Simulation summary

* ordered Ge0.5Si0.5O2 in Cmmm, No. 65, (001) biaxial strain, ε = +2%: rigid-ion Morse (force field) elastic strain energy 9.561 meV/atom, average in-plane stress (σxx + σyy)/2 (tensile > 0) 8.111 GPa
* AlCuO4Si in I212121, No. 24, pressurized to 3 GPa: DFT-r2SCAN (remark: doubtful) reciprocal of the direction-averaged inverse hole effective mass 6.607 m_0
* AgCo2Sn in F-43m, No. 216: SCAN formation energy 0.3 eV per atom
* CFe4SnZr2 in P4/mmm, No. 123: DFT-PBEsol ρ 8.646 g/cm³, average nearest-neighbor distance 2.526 Å, cell length a 4.162 Å, c-axis lattice parameter 5.948 Å, mean radius of the first coordination shell around the zirconium site 2.667 Å
* α-alane (aluminum hydride), ε_biax = -2.4% in the (0001) plane, all other strains zero: PW91 electron effective mass m* 0.32 m_0
* ordered K1.5Li1.5Bi in P-6m2, No. 187: DFT-PBEsol (remark: doubtful: the gap is so narrow that the bands may be inverted) electron effective mass m* 0.05 m_0
* Bi3SbSe6 in R3m, No. 160: revPBE+D3(BJ) (remark: doubtful: it includes the strain energy of another functional's geometry) formation energy -0.4 eV per atom
* TiAs (titanium arsenide) in Fm-3m, No. 225: DFT-PBE cell length a 5.189 Å, ρ 5.836 g/cm³, average nearest-neighbor distance 2.595 Å, shortest center-to-vertex distance in the As coordination polyhedron 2.595 Å, maximum distance from As to its first-shell neighbors 2.595 Å
* spinel silicon nitride: DFT-r2SCAN energy relative to the P63/m phase 167.0 meV/atom
* L10 NiPt in P4/mmm: DFT-PBEsol C12 159.3 GPa, C13 199.4 GPa, C33 306.5 GPa, C44 136.5 GPa, maximum local spin moment 0.644 μ_B, polycrystalline Poisson's ratio ν (Hill average) 0.317 [lab value: Ni0.5Pt0.5 (alloy, Fm-3m): ordered moment 0.28 μB (for Ni, magnetic diffuse neutron scattering)]
* BiFe2O7Sb2 in P21, No. 4: DFT-r2SCAN magnetic moment per atom 0.1 μ_B/atom
* Ba2NbO6Ti in P4/mmm, No. 123: revTPSS mean density of states in a window of roughly ±0.2 eV centred on EF 0.202 states/eV per atom
* TaW2S5Se, sheet: DFT-PBEsol mean density of states in a window of roughly ±0.2 eV centred on EF 0.356 states/eV per atom
* zinc-blende Si0.5Ge0.5 in F-43m, No. 216, -1% axial strain in the [111] direction: optB86b-vdW reciprocal of the direction-averaged inverse hole effective mass 0.149 m_0, elastic strain energy 1.106 meV/atom, stress along the uniaxial loading direction (positive for tension) -1.595 GPa
* FeMg3S8 in R-3, No. 148, (11-20) biaxial strain, ε = -3%: DFT-PBEsol calculated bandgap energy 0.2 eV
* CdPbS2 in P4/mmm, at 2 GPa: DFT-PBE mean density of states in a window of roughly ±0.2 eV centred on EF 0.131 states/eV per atom
* CuO2Zn in P-4m2, No. 115, ε_biax = +3% in the (001) plane, all other strains zero: PET-OMat-S (machine-learned potential) elastic strain energy 17.09 meV/atom, average in-plane stress (σxx + σyy)/2 (tensile > 0) 7.125 GPa
* MgSiN2 (magnesium silicon nitride) in P-6m2, No. 187: PET-OMat-S (machine-learned potential) formation energy -0.5 eV per atom
* Al3MnO8Sr2 in P21, No. 4: PBE+U cell length a 5.376 Å, lattice parameter b 8.881 Å, c-axis lattice parameter 8.395 Å, lattice angle β of the conventional cell 92.80 degrees
* AlBCS in P3m1, No. 156: rVV10 (remark: without LO-TO splitting) highest-frequency Γ mode without LO–TO splitting 855 1/cm
* NbS2Te2W in P-6m2, No. 187: PBE+D3(BJ) ρ 7.976 g/cm³, average nearest-neighbor distance 2.612 Å, cell length a 3.280 Å, c-axis lattice parameter 13.32 Å, average of the 6 shortest interatomic distances from the Nb site 2.786 Å
* AuSn2 in I4/mmm, No. 139, (001) biaxial strain, ε = -3.6%: r2SCAN+rVV10 (remark: doubtful: the k-mesh, or the interpolation on it, may be too coarse) mean density of states in a window of roughly ±0.2 eV centred on EF 0.343 states/eV per atom, Fermi velocity averaged over the Fermi surface 10.08 10⁵ m/s
* RuSi2 in Fm-3m, No. 225, fixed CoSi2 cell: DFT-PBE mean density of states in a window of roughly ±0.2 eV centred on EF 0.597 states/eV per atom, Fermi velocity averaged over the Fermi surface 6.551 10⁵ m/s
* GaInMg2O5 in P63/mmc, No. 194: SevenNet-l3i5 (machine-learned potential) minimum optical phonon frequency ω_min at the Γ point (imaginary modes negative) 45.05 1/cm